Computed values

At the r2SCAN level, a neutral O interstitial in rock-salt PbSe (space group Fm-3m) (32-atom cell, Pb-rich) (remark: doubtful: it includes the strain energy of another functional's geometry) shows an E<sub>form</sub> of -0.39 eV. According to LDA, VAlC<sub>2</sub> (space group P6<sub>3</sub>mc, No. 186) has an effective mass of electrons of 0.65 m₀. At the PBE level, a NiCoSi<sub>2</sub>(110) slab (space group Pmm2, No. 25) (slab thickness = 8.7 Å) shows a D(E) averaged from about 0.2 eV below to about 0.2 eV above E<sub>F</sub> of 0.569 states/eV per atom. According to PBE, BiNaSSe (space group Pmn2<sub>1</sub>, No. 31) has an E<sub>f</sub> of -0.58 eV atom⁻¹. According to PBE, Ga<sub>3</sub>In<sub>3</sub>As<sub>2</sub>P<sub>3</sub>Sb (space group Pm, No. 6) has a ρ of 4.876 g/cc, an average nearest-neighbor distance of 2.505 Å, a unit cell dimension a of 7.273 Å, a b-axis lattice constant of 4.204 Å, a c lattice constant of 10.23 Å and a conventional unit cell angle β of 90.81 deg. According to PET-OMat-S+D3(BJ) (machine-learned potential), an atomically thin sheet of Sn<sub>3</sub>GeSe<sub>8</sub> (space group P-3m1, No. 164) (2L) has an energy of cleavage of 0.39 J m-2. At the r2SCAN level, a hexagonal tantalum disilicide(0001) slab (slab thickness = 6.6 Å) (remark: doubtful: it includes the strain energy of another functional's geometry) shows a surface energy σ of 2.48 J m-2. At the PBEsol level, Cd<sub>In</sub> in InSc<sub>4</sub>N<sub>5</sub> (space group I4/mmm, No. 139) (site fraction 1/5) shows a computed energy separation between the highest filled and lowest empty states of 0.000 eV. According to PBE, a hcp hafnium(10-10) slab (slab thickness = 8.2 Å) (remark: doubtful: it includes the strain energy of another functional's geometry) has a surface energy σ of 1.85 J m-2. According to r2SCAN, thiospinel nickel cobalt sulfide has a unit cell dimension a of 9.293 Å. As measured, NiCo2S4 (Fd-3m) has a = 9.392 Å (powder). At the r2SCAN level, Sb<sub>Ga</sub><sup>0</sup> (site 4 of 4) in Al<sub>3</sub>Ga<sub>4</sub>Sb<sub>7</sub> (space group R3m, No. 160) (42-atom simulation cell) shows a computed widest band gap in the vicinity of the Fermi level of 0.211 eV and a computed energy separation between the highest filled and lowest empty states of 0.000 eV. At the rVV10+U level, Ca2ZnCoSi4O12 (space group C2) shows a net magnetization of 0.15 μB per atom.